First-principles data

Sr2HfNbO6 [P4/mmm, no. 123] by DFT-PBEsol -> formation energy from the elements -3.16 eV/atom
HfNbSe4, sheet by DFT-PBE -> formation energy from the elements -1.08 eV/atom
α-PbO2-type SnO2 [Pbcn] by DFT-PBEsol (remark: doubtful) -> V/N 11.9 Å3/atom; vs experiment: SnO2 (P42/mnm): volume 11.91 Å³/atom (diffraction)
Pb2TiSnO6 [P4mm, no. 99], -3.6% uniaxial strain along [001] by DFT (LDA) -> V/N 12.6 Å3/atom
ScNb2VB4 [P1] by DFT-PBE -> D_calc 6.002 g cm⁻³, average nearest-neighbour interatomic distance 2.092 Å
ZrO2 [Pca21, no. 29], +2% biaxial strain in the (100) plane by HSE06@PBE -> calculated min. direct gap 5.886 eV; vs experiment: unstrained ZrO2 (monoclinic, P21/c): smallest direct gap 5.3 eV (electron energy loss spectroscopy)
WC-type CrC [P-6m2] by SevenNet-l3i5 (machine-learned potential) -> V/N 8.3 Å3/atom
ordered ZnS0.5Se0.5 [P3m1, no. 156], +2% biaxial strain in the (0001) plane, other dimensions held by Stillinger-Weber (force field) -> lowest ω_opt(Γ) (< 0 if imaginary) 97.35 cm^-1
VHfCN [R3m] by DFT-PBEsol -> V/N 10.2 Å3/atom
galena (PbS) by rVV10 -> G_Hill 30.55 GPa, modulus of elasticity (Hill average) 77.41 GPa, polycrystalline Poisson's ratio ν (Hill average) 0.267; vs experiment: shear modulus 33 GPa (cubic, polycrystal, 293 K, isotropic average from single-crystal data), Young's modulus 71.5 GPa (galena), Poisson's ratio 0.276 (isotropic average of measured elastic constants)
chalcopyrite MgSiAs2 [I-42d] by PET-OMAD-S (machine-learned potential) -> V/N 23.4 Å3/atom
ordered Ge0.2Si0.8 [R3m, no. 160] by DFT-PBEsol -> hole effective mass (harmonic mean over directions) 0.189 m₀